Computed values

[PBEsol+D3] tetragonal Al₂GeTe [I4̄2d]: theoretical widest gap near the Fermi level = 1.030 eV, theoretical gap between filled and empty levels = 1.030 eV
[r2SCAN meta-GGA] monoclinic ordered Ga₀.₆₂₅Al₀.₃₇₅P [Cm]: theoretical widest gap near the Fermi level = 1.858 eV, theoretical gap between filled and empty levels = 1.858 eV
[HSE06 hybrid DFT] tetragonal Y₂MnSe₄ [I4₁/amd], indium incorporated on the manganese sublattice (In_Mn), sublattice concentration 1/4 (remark: doubtful: the moment doesn't fit the electron count, so bands are partly filled on this k-mesh): theoretical widest gap near the Fermi level = 0.944 eV, theoretical gap between filled and empty levels = 0.000 eV, net spin moment of the cell = 14.5 μB, largest spin moment on one atom = 4.525 μB
[DFT (PBEsol)] tetragonal ZnSiN₂ (zinc silicon nitride) [I4̄2d], copper incorporated on the zinc sublattice (Cu_Zn), sublattice concentration 1/10: theoretical widest gap near the Fermi level = 2.443 eV, theoretical gap between filled and empty levels = 0.380 eV
[r2SCAN+D4] rhombohedral Cs₃K₂AuAs₂ [R3̄m], neutral interstitial argon (Arᵢ), supercell size: 32 atoms: theoretical widest gap near the Fermi level = 1.319 eV, theoretical gap between filled and empty levels = 1.319 eV
[DSH] tetragonal Bi₂OS₂ [P4/nmm]: theoretical widest gap near the Fermi level = 1.282 eV, theoretical gap between filled and empty levels = 1.282 eV [lab value: optical gap 0.99 eV (from a Tauc plot that assumes a direct transition, at an unstated temperature, by diffuse reflectance, on a powder)]
[HSE03] H2MnPCO6 [C2/m], Cd substituting for Mn, 1 in 4: theoretical widest gap near the Fermi level = 4.176 eV, theoretical gap between filled and empty levels = 4.176 eV, net spin moment of the cell = 15 μB, largest spin moment on one atom = 4.479 μB
[HSE06 hybrid DFT] trigonal Ga₃Al₃P₅Sb [P3m1]: theoretical widest gap near the Fermi level = 0.491 eV, theoretical gap between filled and empty levels = 0.491 eV
[HSE06 hybrid DFT] γ-dimagnesium silicate, palladium incorporated on the silicon sublattice (Pd_Si), sublattice concentration 1/8 (remark: doubtful: the run may have ended in a false, metastable or unconverged electronic or spin state): theoretical widest gap near the Fermi level = 3.649 eV, theoretical gap between filled and empty levels = 1.312 eV, net spin moment of the cell = 2 μB, largest spin moment on one atom = 1.037 μB [lab value: undoped Mg2SiO4 (forsterite, Pnma): band gap 8.4 eV (single crystal)]
[N12-SX] Sr2ZnAsBi [P-1], Ca substituting for Sr (3-fold site), 1 in 12: theoretical widest gap near the Fermi level = 0.544 eV, theoretical gap between filled and empty levels = 0.544 eV
[HSE06 hybrid DFT] layered perovskite NaLaTiO₄, sulfur incorporated on the oxygen sublattice (S_O) (5-fold site), S doping level: 12.5%: theoretical widest gap near the Fermi level = 2.655 eV, theoretical gap between filled and empty levels = 2.655 eV
[N12] triclinic W₂SnS₄Se₂ [P1], tellurium incorporated on the sulfur sublattice (Te_S) (site 4 of 4), sublattice concentration 1/16: theoretical widest gap near the Fermi level = 0.372 eV, theoretical gap between filled and empty levels = 0.372 eV
[DFT (PBEsol)] eulytite (bismuth orthosilicate), iridium incorporated on the silicon sublattice (Ir_Si), sublattice concentration 1/6: theoretical widest gap near the Fermi level = 1.689 eV, theoretical gap between filled and empty levels = 0.830 eV [lab value: undoped Bi4Si3O12 (I-43d): optical gap 4.35 eV (single crystal, transmission cut-off wavelength)]
[rev-vdW-DF2] rhombohedral YCd₂BiO₆ [R3] (remark: doubtful: the result may have an error that comes from the set-up or the analysis): theoretical widest gap near the Fermi level = 1.515 eV
[DD-r2SCANH] monoclinic ordered GaTe₀.₃₇₅Se₀.₅S₀.₁₂₅ [Pm]: theoretical widest gap near the Fermi level = 1.699 eV, theoretical gap between filled and empty levels = 1.699 eV
[DD-RSH-CAM] gamma-lead tetragermanate, neutral oxygen vacancy (V_O) (site 5 of 5), supercell size: 28 atoms: theoretical widest gap near the Fermi level = 4.899 eV, theoretical gap between filled and empty levels = 4.899 eV